PBEsol run on Ga5PAs4 (#160) finished: atomic volume = 22.1 Å³/atom
PET-OMat-S (machine-learned potential) run on marcasite-type osmium diantimonide, +1% [100] uniaxial strain finished: atomic volume = 22.2 Å³/atom; vs experimental value: unstrained OsSb2 (Pnnm): volume 21.24 Å³/atom (298 K, diffraction)